Computed values

With LDA, we obtain for infinite-layer SrCuO2 in P4/mmm (remark: without LO-TO splitting) an ω<sub>max</sub>(Γ) of 546 cm-1. Experiment gives SrCuO2 (Cmcm) a highest zone-centre phonon of 580 cm⁻¹ (single crystal, polarized far-infrared reflectivity fit).
With PBEsol, we obtain for intermetallic Mg<sub>2</sub>ScSn in P4/mmm, tetragonal (+1.2% (001) biaxial strain) a N(E) within ~0.2 eV of E<sub>F</sub> of 0.385 states/eV per atom, an average Fermi velocity of 6.273 10⁵ m/s, an E(ε) − E(0) of 2.726 meV atom⁻¹ and an avg. in-plane stress (+ = tension) of 1.647 GPa.
Calculations on the gallium aluminum phosphide Ga<sub>2</sub>AlP<sub>3</sub> in I-4m2, tetragonal (+1% (001) biaxial strain) with r2SCAN yield a calculated minimum vertical band gap of 1.937 eV.
With DD-PBE0, we obtain for InAlO3 in R3m (+1.5% uniaxial strain along [11-20]) a calculated energy band gap of 4.53 eV.
With HSE06, we obtain for the magnesium cadmium tin telluride Mg<sub>2</sub>CdSnTe<sub>4</sub> in P2/m, monoclinic a calculated energy band gap of 0.00 eV.
With PBEsol on HSE06 bands + SOC, we obtain for AlP (aluminum phosphide) in P4<sub>2</sub>/mnm, tetragonal (+0.5% (100) biaxial strain) an orientation-averaged electron mobility at room temperature of 328.6 cm²/(V s), an average electron mobility μ<sub>e</sub> parallel to the strain plane at room temperature of 389.9 cm²/(V s), a mobility of electrons along the normal to the strained plane at room temperature of 205.9 cm²/(V s), a direction-averaged hole drift mobility at room temperature of 119.1 cm²/(V s), a hole mobility at room temperature averaged over directions in the strained plane of 109.3 cm²/(V s) and a hole drift mobility perpendicular to the plane of strain (T = 300 K) of 138.7 cm²/(V s). Measurements on unstrained AlP (phase not stated) find an electron mobility of 80 cm²/(V s) (300 K, Hall mobility, relatively pure samples).
With r2SCAN+rVV10, we obtain for Sc5SbBi4 in Immm a calculated energy band gap of 0.00 eV.
With rVV10, we obtain for TaS2 in R-3m (+2.25% shear strain between [11-20] and [1-100]) a lowest optical-branch frequency at the BZ center (negative for an imaginary mode) of 203.0 cm-1.
Calculations on MnAl (manganese aluminum) in Pm-3m, cubic (+2% (111) biaxial strain) with SCAN+rVV10 yield a volume of 14.2 A^3/atom.
With MACE-MPA-0 (machine-learned potential), we obtain for intermetallic Ru<sub>2</sub>Al<sub>3</sub> in P-3m1, trigonal (remark: without LO-TO splitting) an ω<sub>max</sub>(Γ) of 342 cm-1.
With PBEsol, we obtain for quaternary Heusler MnCoNiSn (+1% (001) biaxial strain) a N(E) within ~0.2 eV of E<sub>F</sub> of 0.848 states/eV per atom, an average Fermi velocity of 3.293 10⁵ m/s, a degree of spin polarisation around E<sub>F</sub> of -43.64 %, a highest spin magnetic moment among all atomic sites of 3.384 Bohr magnetons, an E(ε) − E(0) of -0.315 meV atom⁻¹ and an avg. in-plane stress (+ = tension) of 0.150 GPa.
With LDA, we obtain for the calcium magnesium sulfide CaMg<sub>2</sub>S<sub>3</sub> in Immm, orthorhombic a calculated energy band gap of 2.88 eV.
Calculations on the barium strontium silver telluride Ba<sub>3</sub>SrAg<sub>4</sub>Te<sub>6</sub> in Cm, monoclinic with HSE06 yield a calculated energy band gap of 2.05 eV.
With r2SCAN, we obtain for Mg<sub>3</sub>ZnSi<sub>2</sub>O<sub>8</sub> in Cm, monoclinic (uniaxial strain ε = +1% along [001]) a lowest optical-branch frequency at the BZ center (negative for an imaginary mode) of 80.51 cm-1.
With r2SCAN, we obtain for HfZrCN in Pmma, orthorhombic a formation enthalpy of -1.39 eV per atom.
Calculations on K<sub>4</sub>H<sub>4</sub>Te<sub>3</sub>S in P1, triclinic with PET-MAD-S 1.6+D3(BJ) (machine-learned potential) yield a volume of 26.5 A^3/atom.